Q: What does HSE06 give for Ba₂ZnTeO₆ (C2/m)?
A: The calculated band gap is 3.9 eV.
Experimentally, Ba2ZnTeO6 (12-layer polytype, R-3m) has a band gap of 3.52 eV (powder, UV-visible absorption).

Q: What does HSE06 give for beta-Bi₂Ti₄O₁₁?
A: The electronic permittivity is 5.55, the lowest optical vibration at Γ is -63 cm⁻¹ and the highest vibration at Γ, with the longitudinal shift is 991 cm⁻¹.

Q: What does r²SCAN, with a whole hole give for BaCu(CO₃)F₂ (Pbcm)?
A: The cross-section at the first peak of the O K edge with a whole hole is 0.672 Mb, the first peak of the O K edge with a whole hole is 533.35 eV, the first inflection of the O K edge with a whole hole is 531.1 eV and the tallest peak of the O K edge with a whole hole is 538.9 eV.

Q: What does AMSET without the carriers' screening of phonons (r²SCAN's bands fitted to HSE06's, with spin-orbit coupling) give for TiGeTe₄ (Cmc2₁)?
A: The share of polar phonons in the pure crystal's scattering of holes at 600 K is 90 %, the ratio of the best axis's peak power factor with holes at 600 K by AMSET to the worst axis's at that doping is 63.9, the peak power factor with holes at 600 K by AMSET along the best axis is 63.8 μW/(cm K²), the conductivity with 10¹⁹ holes per cm³ at 600 K by AMSET is 78 S/cm and the mobility with 10¹⁹ holes per cm³ at 600 K by AMSET is 48 cm²/(V s).

Q: What does PBE0 give for Li₂ZrTeO₆ (R3)?
A: The static dielectric constant is 20.

Task: estimate the r²SCAN+rVV10 result for SrSbF5 (Pbcm).
Answer: volume 15 Å³/atom
Measurements on it find a volume of 15.55 Å³/atom (diffraction).

Task: estimate the r²SCAN+rVV10 result for Ag₂MgGeSe₄ (I4̄).
Answer: density 5.13 g/cm³, energy above competing phases 29 meV/atom and cohesive energy 3.40 eV/atom

Task: estimate the r2SCAN result for Mn₃Ir₅ (Cmmm).
Answer: largest atomic moment 3.52 μB, magnetisation 0.22 T, size of the spin polarisation at Fermi level 49 % and lead of parallel spins over the best other order -201 meV per magnetic atom

Q: What does HSE06 give for Bi₄MgO₉ (P2/c)?
A: The volume is 14 Å³/atom.

Q: What does r2SCAN give for SrW4O12 (Im-3m) (remark: without scattering by electrons; metallic, and in good metals electrons carry most of the heat; the lattice part leaves out scattering by electrons, so may be too high)?
A: The lattice thermal conductivity along a at 300 K by the Boltzmann equation in r2SCAN is 18.95 W/(m K), the lattice thermal conductivity along b at 300 K by the Boltzmann equation in r2SCAN is 18.95 W/(m K), the lattice thermal conductivity along c at 300 K by the Boltzmann equation in r2SCAN is 18.95 W/(m K), the mean lattice thermal conductivity with one isotope of each element at 300 K by the Boltzmann equation in r2SCAN is 19.04 W/(m K) and the lattice thermal conductivity in its best direction at 300 K by the Boltzmann equation in r2SCAN is 18.95 W/(m K).

Task: estimate the Boltzmann equation in r²SCAN, with Mg's mass set to 112.4 result for MgTe (F4̄3m) (temperature: 300, mass of: Mg, mass: 112.4).
Answer: mean lattice thermal conductivity at 300 K by the Boltzmann equation in r2SCAN, with one element's mass changed 9.21 W/(m K), lattice thermal conductivity in its best direction at 300 K by the Boltzmann equation in r2SCAN, with one element's mass changed 9.21 W/(m K), lattice thermal conductivity in its worst direction at 300 K by the Boltzmann equation in r2SCAN, with one element's mass changed 9.21 W/(m K), ratio of the best direction's lattice thermal conductivity to the worst's at 300 K by the Boltzmann equation in r2SCAN, with one element's mass changed 1.00, mean lattice thermal conductivity with one isotope of each element at 300 K by the Boltzmann equation in r2SCAN, with one element's mass changed 9.63 W/(m K) and mean width of the phonons, as a share of their frequency, at 300 K by the Boltzmann equation in r2SCAN, with one element's mass changed 1.18 %

Task: estimate the r2SCAN result for Hf₄ZnC₂N (P6₃/mmc).
Answer: net magnetic moment 0.0 μB/atom

Task: estimate the r²SCAN+rVV10 result for Zn₅Al₂S₈ (I4̄m2).
Answer: volume 20 Å³/atom

Task: estimate the strained cells' levels (r²SCAN, without spin-orbit coupling) result for BiInS₃ (P2₁/m).
Answer: holes' deformation potential 1.7 eV

Q: What does HSE06 give for CuInAl₄S₈ (R3m)?
A: The calculated least direct gap is 2.02 eV.

Task: estimate the Boltzmann equation in r²SCAN result for CuMnGaS₃ (Cm) (remark: without scattering by spins).
Answer: ratio of the best direction's lattice thermal conductivity to the worst's at 300 K by the Boltzmann equation in r2SCAN 1.23, lattice thermal conductivity in its worst direction at 300 K by the Boltzmann equation in r2SCAN 6.93 W/(m K) and mean lattice thermal conductivity in r2SCAN at 300 K 7.67 W/(m K)